Formula & Symmetry & Case & experimental value & Theory & Remark & Result \\
\hline
WC-type niobium nitride & P-6m2 & - & NbN (NaCl type, Fm-3m): cohesive energy 7.405 eV per atom; NbN (phase not stated): density 8.4 g/cm³ (298 K) & r2SCAN & - & density 8.17 g/cm³; energy above competing phases 6 meV/atom; cohesive energy 6.94 eV/atom; states at Fermi level 0.08 per eV per atom \\
Ga3VO7 & R3m & - & - & an optimally tuned hybrid with spin-orbit coupling & - & calculated band gap 5.88 eV \\
ScAg2In4 & I4/mmm & - & - & r2SCAN & - & width of the hyperbolic range of photon energy 0.00 eV; chroma C* 3; lightness L* 85; redness a* 0.00; yellowness b* -3; least plasma energy over polarisations 5.10 eV \\
huntite-type gadolinium gallium borate (01-12) & - & - & - & r2SCAN & - & surface energy 1.52 J/m² \\
KNa2GdBr6 & R3 & - & - & r2SCAN+rVV10 & without LO-TO splitting & highest zone-center phonon 173 cm⁻¹ \\
Sr4NiZn3 & Pm & - & - & r2SCAN & - & density 4.17 g/cm³; energy above competing phases 25 meV/atom; cohesive energy 2.18 eV/atom; states at Fermi level 0.58 per eV per atom \\
Ca2PdGa3 & Cm & - & - & r2SCAN & - & formation energy -0.69 eV per atom \\
NiAs-type manganese antimonide (11-23) & - & - & - & r2SCAN & - & work function 4.40 eV \\
Sc2HfS4 & Cmmm & - & - & isotropic Eliashberg theory in r2SCAN & - & superconducting temperature by isotropic Eliashberg theory 3.9 K \\
BiGaTeO6 & P312 & - & - & Boltzmann equation in the hybrid HSE06 & - & share of the lattice thermal conductivity that is tunnelling between modes at 300 K by the Boltzmann equation in HSE06 5.80 %; ratio of the best direction's lattice thermal conductivity to the worst's at 300 K by the Boltzmann equation in HSE06 1.24; lattice thermal conductivity in its worst direction at 300 K by the Boltzmann equation in HSE06 4.02 W/(m K); mean width of the phonons, as a share of their frequency, in HSE06 at 300 K 1.8 %; mean lattice thermal conductivity in HSE06 at 300 K 4.68 W/(m K) \\
SrCaZn (201) & Pnma & - & - & r2SCAN & - & work function 2.69 eV \\
BaCu2SiS4 & I-42m & - & - & r2SCAN+rVV10 & - & magnetic moment 0.00 μB per atom \\
Ni8Si (211) & I4/mmm & - & - & r2SCAN & - & work function 4.43 eV \\
CaFeF5 & P21/c & - & volume 14.11 Å³/atom (diffraction) & r2SCAN & - & volume 14.2 Å³ per atom \\
Nb2Fe3Co & P63/mmc & - & - & r2SCAN & - & width of the hyperbolic range of photon energy 0.00 eV; chroma C* 3; lightness L* 82; redness a* 1; yellowness b* 3; least plasma energy over polarisations 2.60 eV \\
LiTiSi2O6 clinopyroxene & C2/c & - & - & r2SCAN & - & bulk modulus 120 GPa \\
tetragonal double perovskite Sr2GaSbO6 & - & - & - & HSE06 & - & calculated least direct gap 3.21 eV \\
K4CdAs2 & R-3m & - & - & Boltzmann equation in r2SCAN & - & share of the lattice thermal conductivity that is tunnelling between modes at 300 K by the Boltzmann equation in r2SCAN 10.51 %; ratio of the best direction's lattice thermal conductivity to the worst's at 300 K by the Boltzmann equation in r2SCAN 1.15; lattice thermal conductivity in its worst direction at 300 K by the Boltzmann equation in r2SCAN 1.00 W/(m K); mean width of the phonons, as a share of their frequency, at 300 K by the Boltzmann equation in r2SCAN 3.89 %; mean lattice thermal conductivity in r2SCAN at 300 K 1.1 W/(m K) \\
AlGeSe & R-3m & - & - & HSE06, on the structure from r2SCAN & - & electronic permittivity in HSE06 7.10 \\
Cu2SiSe2S & Cmc21 & - & - & derived from AMSET without the carriers' screening of phonons (r2SCAN's bands fitted to HSE06's, with spin-orbit coupling), and from the phonons' Boltzmann equation (r2SCAN) & - & peak figure of merit with electrons at 600 K for the lattice scaled from 300 K 0.45 \\
Pr3Pd2Ge3 & Cmcm & - & - & r2SCAN, from the optical spectrum & - & plasma energy of the free electrons 2.34 eV \\
Bi2SeS2 & Pnma & carriers: electrons, per-atom: 0.05 & - & r2SCAN & - & superconducting temperature with 0.05 electrons per atom in r2SCAN 5.4 K; superconducting temperature by anisotropic theory with 0.05 electrons per atom in r2SCAN 5.5 K; electron-phonon coupling λ with 0.05 electrons per atom in r2SCAN 0.94; logarithmic mean energy of the phonons that couple with 0.05 electrons per atom in r2SCAN 7.7 meV \\
Hf2Sn & P63/mmc & spin-orbit: if heavy & - & Eliashberg theory (on r2SCAN's linear response, with PBEsol's spin-orbit correction) & - & superconducting temperature by isotropic Eliashberg theory 0.0 K; superconducting temperature by anisotropic Eliashberg theory in r2SCAN, with any correction for spin-orbit coupling 0.0 K; electron-phonon coupling λ 0.17; logarithmic mean energy of the phonons that couple in r2SCAN, with any correction for spin-orbit coupling 12.0 meV; Sommerfeld coefficient γ in r2SCAN, with any correction for spin-orbit coupling 2.07 mJ/(mol K²); product of λ and the phonons' mean square energy in r2SCAN, with any correction for spin-orbit coupling 30 meV² \\
YHfNi & Cmcm & - & - & r2SCAN+rVV10 & - & magnetic moment 0.00 μB per atom \\
W3Co3N & Fd-3m & - & - & r2SCAN & - & formation energy -0.06 eV per atom \\
ScTiN2 & R-3m & - & - & r2SCAN & - & volume 10.3 Å³ per atom \\
Fe4Ti2O9 & P1 & - & - & r2SCAN+U & - & shear modulus 57 GPa; Young's modulus 156 GPa \\
SrYF5 & C2/c & - & - & r2SCAN+rVV10 & - & calculated band gap 7.99 eV \\
In2GeTe & I-42d & - & - & Boltzmann equation in r2SCAN & - & share of the lattice thermal conductivity that is tunnelling between modes at 300 K by the Boltzmann equation in r2SCAN 2.00 %; ratio of the lattice thermal conductivity in r2SCAN at 300 K in the best direction to that in the worst 1.1; lattice thermal conductivity in r2SCAN at 300 K in the worst direction 5.18 W/(m K); mean width of the phonons, as a share of their frequency, in r2SCAN at 300 K 1.0 %; mean lattice thermal conductivity at 300 K by the Boltzmann equation in r2SCAN 5.54 W/(m K) \\
SnVO4 & Cmmm & - & - & Meep, on r2SCAN+U with the gap of HSE06 & - & wire-grid extinction ratio at 365 nm 1.5 dB; wire-grid transmittance at 365 nm 93 % \\
Cu3SiTe4 & I-42m & - & - & r2SCAN+rVV10, from the Fermi surface & - & mean plasma frequency 3.17 eV \\
Lu2Mo4O15 & P21/c & - & - & Boltzmann equation in r2SCAN & - & share of the lattice thermal conductivity that is tunnelling between modes at 300 K by the Boltzmann equation in r2SCAN 37.22 %; ratio of the best direction's lattice thermal conductivity to the worst's at 300 K by the Boltzmann equation in r2SCAN 1.37; lattice thermal conductivity in its worst direction at 300 K by the Boltzmann equation in r2SCAN 1.00 W/(m K); mean width of the phonons, as a share of their frequency, at 300 K by the Boltzmann equation in r2SCAN 4.34 %; mean lattice thermal conductivity in r2SCAN at 300 K 1.23 W/(m K) \\